* Ge3Si (space group Pmc21), neutral Si-on-Ge antisite (site 3 of 3), 32-atom cell: r2SCAN0 theoretical widest band gap in the vicinity of the Fermi level 1.453 eV, theoretical gap between the highest occupied and lowest unoccupied levels 1.453 eV
* LiNbFeSn (space group F-43m): mBEEF theoretical widest band gap in the vicinity of the Fermi level 0.813 eV, theoretical gap between the highest occupied and lowest unoccupied levels 0.813 eV
* MoO₄Zn (space group P2/c), Rh at the Zn position (Rh_{Zn}), substituted fraction x = 1/4: DSH theoretical widest band gap in the vicinity of the Fermi level 2.015 eV, theoretical gap between the highest occupied and lowest unoccupied levels 0.000 eV, M_tot per cell 1 μB, highest spin magnetic moment among all atomic sites 0.419 μB; vs lab value: undoped MoO4Zn (P2/c): band gap 3.17 eV (powder, diffuse reflectance)
* O₂SrZn (space group R3̄m): DSH theoretical widest band gap in the vicinity of the Fermi level 5.280 eV, theoretical gap between the highest occupied and lowest unoccupied levels 5.280 eV; vs lab value: O2SrZn (Pnma): band gap 3.95 eV (nanostructure, optical absorption edge)
* CuF₆LiSr (space group P312), O at the F position (O_{F}), substituted fraction x = 1/18: DFT-HSE06 theoretical widest band gap in the vicinity of the Fermi level 4.150 eV, theoretical gap between the highest occupied and lowest unoccupied levels 3.192 eV, M_tot per cell 7 μB, highest spin magnetic moment among all atomic sites 1.314 μB
* Se₃Te₅Zn₈ (space group P3m1): CAM-B3LYP theoretical widest band gap in the vicinity of the Fermi level 3.920 eV, theoretical gap between the highest occupied and lowest unoccupied levels 3.920 eV
* LiTiNO (space group Pmmn), neutral Ti-on-Li antisite, 32-atom cell: DFT-HSE06 theoretical widest band gap in the vicinity of the Fermi level 1.324 eV, theoretical gap between the highest occupied and lowest unoccupied levels 0.000 eV
* tetragonal BaO₄W, Hf at the W position (Hf_{W}), substituted fraction x = 1/4: DFT-HSE06 theoretical widest band gap in the vicinity of the Fermi level 3.784 eV, theoretical gap between the highest occupied and lowest unoccupied levels 1.538 eV, M_tot per cell 2 μB, highest spin magnetic moment among all atomic sites 0.668 μB
* SrMnBi2 (space group C2): DFT-HSE06 theoretical widest band gap in the vicinity of the Fermi level 0.223 eV, theoretical gap between the highest occupied and lowest unoccupied levels 0.223 eV, highest spin magnetic moment among all atomic sites 4.451 μB; vs lab value: SrMnBi2 (I4/mmm): ordered moment 3.75 μB (for Mn, at 10 K, by neutron diffraction, on a single crystal)
* Ag₂GaS₄Sc (space group I4̄), Pb at the Ga position (Pb_{Ga}), substituted fraction x = 1/5: DFT-r2SCAN theoretical widest band gap in the vicinity of the Fermi level 1.438 eV, theoretical gap between the highest occupied and lowest unoccupied levels 0.204 eV
* AlAsInSb (space group Pmn2₁), neutral missing As atom (v_{As}), simulation box of 32 atoms: DFT-HSE06 theoretical widest band gap in the vicinity of the Fermi level 0.379 eV, theoretical gap between the highest occupied and lowest unoccupied levels 0.000 eV
* K₂SeSnTe (space group P1̄): r2SCAN+rVV10 theoretical widest band gap in the vicinity of the Fermi level 1.041 eV, theoretical gap between the highest occupied and lowest unoccupied levels 1.041 eV
* Mo₄S₅Te₃ (space group Pm), Bi at the Te position (Bi_{Te}) (site 1 of 3), substituted fraction x = 1/6: rev-vdW-DF2 (remark: doubtful: the moment doesn't fit the electron count, so bands are partly filled on this k-mesh) theoretical widest band gap in the vicinity of the Fermi level 0.385 eV, theoretical gap between the highest occupied and lowest unoccupied levels 0.000 eV
* chalcopyrite AgAlS₂, Sc at the Al position (Sc_{Al}), x_Sc = 6.25%: DFT-PBEsol theoretical widest band gap in the vicinity of the Fermi level 1.858 eV, theoretical gap between the highest occupied and lowest unoccupied levels 1.858 eV; vs lab value: undoped AgAlS2 (chalcopyrite, I-42d): band gap 3.13 eV
* Cl₂Si (space group Pnma), neutral Si interstitial (Siᵢ), simulation box of 24 atoms: DD-r2SCANH theoretical widest band gap in the vicinity of the Fermi level 3.687 eV, theoretical gap between the highest occupied and lowest unoccupied levels 3.687 eV
* rock-salt PbSe (space group Fm-3m): DD-r2SCANH theoretical widest band gap in the vicinity of the Fermi level 0.883 eV, theoretical gap between the highest occupied and lowest unoccupied levels 0.883 eV; vs lab value: band gap 0.26 eV (rocksalt, direct)